DFT results

crystal  symmetry  system  theory  remark  result  experiment
Ca6AuSb2  P-62m, no. 189  -  r²SCAN  -  lattice parameter a 8.286 Å; lattice parameter c 4.606 Å; D_calc 4.129 g/cm³; ⟨d_NN⟩ 3.201 Å; shortest interatomic distance d_min 3.082 Å  -
Mg2HfCu9  R-3m, no. 166  Li at the Cu position (Li_Cu) (site 1 of 3), 1 of 36 replaced  GGA-PBEsol  -  lattice parameter a 4.859 Å; lattice parameter c 23.84 Å; mean dopant-site bond length (CN = 6) 2.446 Å; ΔV_atom/V_atom 0.244 %  -
YPd2Al3  P6/mmm, no. 191  Ni at the Al position (Ni_Al), 1 of 18 replaced  r²SCAN  -  lattice parameter a 5.337 Å; lattice parameter c 4.212 Å; mean dopant-site bond length (CN = 8) 2.577 Å; ΔV_atom/V_atom -0.871 %  -
rhombohedral LaNiO3  -  Fe at the Ni position (Fe_Ni), 1 of 8 replaced  r²SCAN  doubtful: the cells may be in different spin or electronic states, so their differences needn't come from the stated change  lattice parameter a 5.472 Å; lattice parameter c 13.12 Å; mean dopant-site bond length (CN = 6) 1.912 Å; ΔV_atom/V_atom 2.028 %  -
LiScTi2O6  Pmc21, no. 26  -  r²SCAN  -  lattice parameter a 7.472 Å; b 5.089 Å; lattice parameter c 5.362 Å; D_calc 3.968 g/cm³; ⟨d_NN⟩ 1.909 Å; average nearest-neighbor distance around Ti (CN = 6) 1.976 Å  -
CdZnO2  P3m1, no. 156  -  r²SCAN  -  lattice parameter a 3.394 Å; lattice parameter c 16.91 Å  -
BaSrMgAs2  Cmc21, no. 36  -  HSE06  -  lattice parameter a 4.539 Å; b 17.52 Å; lattice parameter c 7.685 Å; D_calc 4.338 g/cm³; ⟨d_NN⟩ 2.898 Å; shortest interatomic distance d_min 2.680 Å  -
SrSnS2  P21/m, no. 11  -  GGA-PBEsol  -  lattice parameter a 4.202 Å; b 4.143 Å; lattice parameter c 11.77 Å; D_calc 4.384 g/cm³; ⟨d_NN⟩ 2.830 Å; interaxial angle β in the conventional cell 90.61 °  -
luzonite Cu3AsS4  -  Zn at the As position (Zn_As), 1 of 5 replaced  r²SCAN  -  lattice parameter a 5.254 Å; lattice parameter c 10.48 Å; mean dopant-site bond length (CN = 4) 2.307 Å; ΔV_atom/V_atom -0.220 %  -
VMnRuCo  F-43m  -  r²SCAN  -  lattice parameter a 5.888 Å; D_calc 8.653 g/cm³; ⟨d_NN⟩ 2.549 Å; shortest interatomic distance d_min 2.549 Å  -
Ag3PSe4  Pmn21, no. 31  -  r²SCAN  -  lattice parameter a 7.962 Å; b 7.340 Å; lattice parameter c 6.674 Å  -
CaMgPO4F  C2/c  -  r²SCAN  -  lattice parameter a 6.518 Å; b 8.734 Å; lattice parameter c 6.917 Å  -
BaRh2SnAs  I4mm, no. 107  Sb at the As position (Sb_As), 1 of 5 replaced  r²SCAN  -  lattice parameter a 4.201 Å; lattice parameter c 13.46 Å; mean dopant-site bond length (CN = 4) 2.572 Å; ΔV_atom/V_atom 1.396 %  -
rock-salt tin telluride  -  P at the Sn position (P_Sn), 1 of 16 replaced  r²SCAN  doubtful: the cells may differ in a second way, such as a distortion that only some of them made, so their differences needn't come from the stated change  lattice parameter a 6.385 Å; mean dopant-site bond length (CN = 6) 3.217 Å; ΔV_atom/V_atom 0.659 %  -
Cd5Zn3S8  P3m1, no. 156  -  r²SCAN  -  lattice parameter a 4.011 Å; lattice parameter c 26.58 Å  -
Pt2CuZn  P4/mmm, no. 123  Li at the Cu position (Li_Cu), 1 of 8 replaced  r²SCAN  -  lattice parameter a 3.971 Å; lattice parameter c 3.493 Å; mean dopant-site bond length (CN = 12) 2.695 Å; ΔV_atom/V_atom -0.176 %  -
Au3Ag2In2  C2/m, no. 12  -  GGA-PBEsol  -  lattice parameter a 13.08 Å; b 3.087 Å; lattice parameter c 7.160 Å; D_calc 13.17 g/cm³; ⟨d_NN⟩ 2.804 Å; interaxial angle β in the conventional cell 115.3 °  -
ceria (CeO2)  -  -  r²SCAN  -  lattice parameter a 5.435 Å; D_calc 7.120 g/cm³; ⟨d_NN⟩ 2.353 Å; average nearest-neighbor distance around O (CN = 4) 2.353 Å  a = 5.411 Å (fluorite, powder, after six TPR/OSC redox cycles, XRD), density = 7.13 g/cm³ (fluorite)
In2Ga2AlN5  Cm, no. 8  Si at the N position (Si_N) (next to 2 Ga and 2 In), 1 of 25 replaced  HSE06  -  lattice parameter a 11.07 Å; b 3.289 Å; lattice parameter c 8.191 Å; mean dopant-site bond length (CN = 4) 2.340 Å; ΔV_atom/V_atom 2.668 %  -
RhSb2  P21/c  -  r²SCAN  -  lattice parameter a 6.659 Å; b 6.606 Å; lattice parameter c 6.738 Å; D_calc 8.651 g/cm³; ⟨d_NN⟩ 2.629 Å; interaxial angle β in the conventional cell 116.2 °  a = 6.616, b = 6.56, c = 6.686 Å (powder, on the paper's own axes), density = 8.867 g/cm³ (arsenopyrite, 298 K)
WIr7  Fm-3m, no. 225  -  r²SCAN  -  lattice parameter a 7.728 Å  -
SnGe2Si3N8  Imm2, no. 44  C at the N position (C_N) (next to 2 Ge and 2 Si), 1 of 16 replaced  r²SCAN  -  lattice parameter a 5.762 Å; b 5.762 Å; lattice parameter c 8.192 Å; mean dopant-site bond length (CN = 4) 1.978 Å; ΔV_atom/V_atom 0.998 %  -
Ta3Sn  Pm-3n  Be substituting for Sn, 1 in 8  r²SCAN  -  lattice parameter a 5.269 Å; mean dopant-site bond length (CN = 12) 2.841 Å; ΔV_atom/V_atom -1.323 %  -
VSe5  -  Ti at the vanadium position (Ti_V) in a sheet, 1 of 6 replaced  r²SCAN  -  lattice parameter a 3.577 Å; b 12.10 Å; thickness d from the bottommost to the topmost atom 4.876 Å; mean dopant-site bond length (CN = 8) 2.638 Å; change in the in-plane area per atom 0.160 %  -